Computed values

Within rev-vdW-DF2, Sn2CGe in Pmm2, orthorhombic (remark: doubtful: it relaxed to a cell whose proportions differ from the given one's by over 8%) is found to have a mean atomic volume of 21.9 Å^3/atom.
fcc copper was studied in PBE (remark: doubtful), where its elastic stiffness c12 equals 122.0 GPa, its Poisson's ratio (Voigt–Reuss–Hill average) equals 0.338 and its polycrystalline P-wave velocity equals 4.846 km s⁻¹. As measured, it has a C12 of 123 GPa (fcc, single crystal, 298 K), a Poisson's ratio of 0.35 (fcc, 293 K) and a longitudinal speed of sound of 4759 m/s, or 4.759 km/s (fcc, bulk waves).
ordered TaSi0.5Ge0.5 in Pmm2, orthorhombic was studied in PET-OMAD-S (machine-learned potential), where its G_H equals 49.55 GPa, its modulus of elasticity (Hill average) equals 135.9 GPa, its Poisson's ratio (Voigt–Reuss–Hill average) equals 0.372, its polycrystalline P-wave velocity equals 4.505 km s⁻¹, its speed of sound (shear waves, polycrystal) equals 2.035 km s⁻¹ and its Θ_D (elastic) equals 270.9 K.
ordered Sn0.5Si0.5O2 in F-43m, cubic was studied in PBE (remark: doubtful), where its orientationally averaged effective hole mass (harmonic average) equals 2.497 m0.
defect chalcopyrite HgAl2Se4 in I-4 was studied in PBEsol, where its mean atomic volume equals 25.3 Å^3/atom. When it is measured, the volume is 24.99 Å³/atom (diffraction).
ScGa5N6 in Cm, monoclinic (fixed Ga5AlN6 cell) was studied in PBEsol, where its mean nearest-neighbor separation equals 1.918 Å and its avg. NN distance at the Sc site (4 neighbors) equals 2.030 Å.
silicon dicarbide in P-3m1, trigonal ((0001) biaxial strain, ε = -0.5%) was studied in PBEsol, where its mean atomic volume equals 9.0 Å^3/atom.
Within PBE, NbTaY2O8 in P2, monoclinic (uniaxially strained by -3% along [010]) is found to have a distance from niobium to the furthest atom in its first coordination sphere of 1.987 Å and an average lateral strain of 0.738 %.
Within PBEsol, Ba3GeS4 in Pm-3m, cubic (remark: without LO-TO splitting) is found to have a highest phonon wavenumber at q = 0 (without LO–TO splitting) of 213 cm-1.
Fe4Sr4O11 in Cmmm, orthorhombic (uniaxially strained by -3% along [001]) was studied in PBEsol, where its mean atomic volume equals 11.4 Å^3/atom. Experimentally, unstrained Fe4Sr4O11 (Cmmm) has a volume of 12.17 Å³/atom (diffraction).
Within GLLB-SC, a free-standing 2D crystal of ordered Bi2S1.5Te1.5 (under an in-plane biaxial strain of +0.8%) is found to have a m_e* of 0.16 m0.
Ta2O5 in C2/m (+0.8% uniaxial strain along [010]) was studied in PBEsol, where its mean atomic volume equals 17.8 Å^3/atom. When unstrained Ta2O5 (Pmmm) is measured, the volume is 12.73 Å³/atom (diffraction).